Computed values

LDA predicts that Au5CuNi2 (P2/m, #10) has a volume per atom of 14 A^3/atom.
PBEsol predicts that Fe2PdRu (P4/mmm, #123) (remark: not the ground state) has a volume per atom of 13 A^3/atom.
PET-OMat-S+D3(BJ) (machine-learned potential) gives ordered ZrSe1.5S1.5 (Pm, #6) a volume per atom of 22 A^3/atom.
PBE+D3(BJ) predicts that Mo3NbS3Se5 (Pm, #6) has a volume per atom of 19 A^3/atom.
PBE predicts that AuAg (P-6m2) has a volume per atom of 18 A^3/atom.
MACE-MPA-0 (machine-learned potential) gives BaHf4O12PbSr2 (I4/mmm, #139) a volume per atom of 14 A^3/atom.
LDA gives F2Sn (Fm-3m, #225) a volume per atom of 16 A^3/atom. Measurements on F2Sn (P212121) find a volume of 18.11 Å³/atom (diffraction).
MACE-MPA-0 (machine-learned potential) predicts that CoNi2Si3Ge3 (Imm2) has a volume per atom of 14 A^3/atom.
MACE-MPA-0 (machine-learned potential) predicts that IrRh5 (C2/m, #12) has a volume per atom of 14 A^3/atom.
vdW-DF-C09 predicts that Al3N4Y (Cm, #8) has a volume per atom of 12 A^3/atom.
PBEsol gives Au2PbPSb (Amm2) a volume per atom of 25 A^3/atom.
PET-OMat-S (machine-learned potential) gives AlN3Sr3 (P63/m, #176) a volume per atom of 20 A^3/atom.
SevenNet-0 (machine-learned potential) gives Au3CoCu2In6 (P2/m, #10) a volume per atom of 21 A^3/atom.
PET-OMat-S (machine-learned potential) gives YSc4N5 (C2/m) a volume per atom of 12 A^3/atom.
PBE predicts that ordered Mg0.75Zn0.25O (Pm-3m, #221) has a volume per atom of 10 A^3/atom.
PBE+D3(BJ) predicts that Cl4GaLi (C2/m, #12) has a volume per atom of 21 A^3/atom.
SevenNet-l3i5 (machine-learned potential) predicts that B4CoFeMo4 (P4/m, #83) has a volume per atom of 11 A^3/atom.
r²SCAN predicts that Al3CoRhRu (Amm2, #38) has a volume per atom of 13 A^3/atom.
AM05 predicts that MgZn3O4 (Pm) has a volume per atom of 12 A^3/atom.
MACE-MPA-0+D3(BJ) (machine-learned potential) predicts that ordered ZnTe0.5S0.5 (P-4m2, #115) has a volume per atom of 24 A^3/atom.
LDA gives GaInO4Zn (Cm, #8) a volume per atom of 11 A^3/atom.
PBEsol gives BCu2GaSe4 (I-4, #82) a volume per atom of 19 A^3/atom.
SevenNet-0+D3(BJ) (machine-learned potential) predicts that InGa2As3 (Cm) has a volume per atom of 25 A^3/atom.
PET-MAD-S 1.6 (machine-learned potential) gives ordered Ga0.5Al0.5As (P3m1, #156) a volume per atom of 23 A^3/atom.
r²SCAN gives C2HfN6Zr7 (Pm, #6) a volume per atom of 12 A^3/atom.
MACE-MPA-0+D3(BJ) (machine-learned potential) predicts that beta-N4Si3 (P63/m, #176) has a volume per atom of 10 A^3/atom. In the lab, it shows a volume of 10.39 Å³/atom (150 K, diffraction).
MACE-MPA-0 (machine-learned potential) predicts that NaO3Ta (R3c, #161) has a volume per atom of 12 A^3/atom. Measurements on NaO3Ta (Pnma) find a volume of 12.54 Å³/atom (diffraction).
TPSS gives AsBr3Mg6P2 (R32, #155) a volume per atom of 25 A^3/atom.
PBE predicts that ordered In0.5Al0.5Sb (P-4m2, #115) has a volume per atom of 33 A^3/atom.
r²SCAN predicts that wurtzite MgS (P63mc) has a volume per atom of 23 A^3/atom. When MgS (Fm-3m) is measured, the volume is 17.61 Å³/atom (diffraction).
PET-OMAD-S (machine-learned potential) gives rhombohedral Bi (R-3m) a volume per atom of 34 A^3/atom. When it is measured, the volume is 35.38 Å³/atom (diffraction).
PBE gives ordered Hg0.5Zn0.5O (Cmmm, #65) a volume per atom of 16 A^3/atom.